hybrid DFT (HSE06) run on ε-tetramanganese nitride finished: bulk modulus B_0 = 116 GPa
BEEF-vdW run on palladium monosulfide (#194) (remark: doubtful) finished: average Fermi velocity = 3.367 10⁵ m/s
optPBE-vdW run on ordered Ga₀.₆₂₅Al₀.₃₇₅As (#38) (remark: doubtful: it includes the strain energy of another functional's geometry) finished: E_f = -0.4 eV atom⁻¹
HSE06+BSE run on sanmartinite (zinc tungsten oxide), at 20 GPa finished: refractive index n at 589 nm with electron-hole interaction = 2.399 [expt.: ZnWO4 (P2/c) at ambient pressure: refractive index 2.2]
MVS run on tristrontium tungstate (#12), +2% equibiaxial strain in (010) finished: conduction-band effective mass = 1.00 m₀
DFT-LDA run on Bi₂Cu₄CoAu₅ (#8) (remark: not the ground state; doubtful: it includes the strain energy of another functional's geometry) finished: E_f = 0.2 eV atom⁻¹
TASK run on AlSiO₃ (#162) finished: conduction-band effective mass = 1.28 m₀
r2SCAN+rVV10 run on SnPbSe₂ (#38) finished: E_f = -0.6 eV atom⁻¹
DFT (r2SCAN) run on UReB3 (P63/mmc), +3.6% biaxial strain in the (0001) plane (remark: without LO-TO splitting) finished: ω_max(Γ) = 857 cm⁻¹
DFT (r2SCAN) run on GaMnPd₂ (#225), at 5 GPa finished: average volume per atom = 14 Å³/atom
HSE06+D3 run on CB₄Cl₆O (#160) finished: lattice parameter a = 11.22 Å, c-axis length = 7.609 Å, crystallographic density D_x = 1.705 g/cm3, average nearest-neighbour interatomic distance = 1.613 Å, minimum distance from Cl to its nearest neighbors = 1.740 Å, largest Cl–ligand distance in the first coordination shell = 1.749 Å [expt.: a = 11.15, c = 7.586 Å (292 K, diffraction)]
DFT (PBEsol) run on Zn₃Pt₂Ce (#191), -1% equibiaxial strain in (0001) (remark: doubtful) finished: mean density of states in a window of roughly ±0.2 eV centred on E_F = 1.356 states/eV per atom